DFT results

crystal, symmetry, case, method, remark, result, experiment
In3Ga3S2Se4, -, sheet, GGA-PBEsol, -, unit-cell edge length a 3.804 Å; b-axis lattice constant 19.81 Å; height difference Δz between the highest and lowest atoms 5.138 Å, -
monoclinic ordered Ta1.5Nb0.5O5, Pm, "N_O (site 8 of 10), 10% N", r2SCANh, -, calculated energy gap between occupied and unoccupied states 1.288 eV, -
BaZn2As2, -, "film, in (101) orientation,, about 12 Å thick (on the ordered crystal's own axes), with Bi for the outermost As", GGA-PBEsol, -, mean nearest-neighbour (NN) spacing 2.695 Å; height difference Δz between the highest and lowest atoms 11.65 Å; nearest-neighbour distance from a substitution site to the rest of the slab 2.635 Å, -
Bi2Sb2STe2Se3, Pm, -, PBE+D3, doubtful: the gap is so narrow that the bands may be inverted, orientationally averaged effective hole mass (harmonic average) 0.151 m_0, -
Pb2STe, R-3m, "neutral S-on-Te antisite, 28-atom cell, from the pure elements", PET-OMat-S (machine-learned potential), -, defect formation enthalpy ΔHf -0.18 eV, -
monoclinic BiSbS3, P21/m, "ultrathin sheet, 2 layers", r²SCAN, -, calculated min. direct gap 0.894 eV, -
cubic ordered TiCoSb0.25As0.75, P-43m, -, MACE-MPA-0+D3(BJ) (machine-learned potential), -, formation enthalpy -0.77 eV per atom, -
tetragonal CrMo5Si2, P-4m2, -, GGA-PBE, -, density of states N(E) averaged over approximately EF ± 0.4 eV 0.559 states/eV per atom; mixing enthalpy with respect to Pm-3n Cr3Si and Pm-3n Mo3Si 30.51 meV per atom, -
rock-salt scandium nitride, -, -, GGA-PBEsol, -, V/N 11.1 Å³/atom, volume 10.94 Å³/atom (diffraction)
orthorhombic ordered PbS0.2Se0.8, Immm, "(100) surface plane, 6.5 Å film", GGA-PBE, -, surface energy σ 0.47 J/m2, -
tetragonal ordered Na0.5Li0.5GaS2, I-4, -, r2SCAN+D3(BJ), doubtful: it includes the strain energy of another functional's geometry, mixing enthalpy with respect to I-42d NaGaS2 and I-42d LiGaS2 21.98 meV per atom, -
trigonal ordered GaTe0.5Se0.5, P-3m1, "ultrathin sheet, 1 layer", HSE06@PBE, doubtful, ionization potential (IP) 5.77 eV, -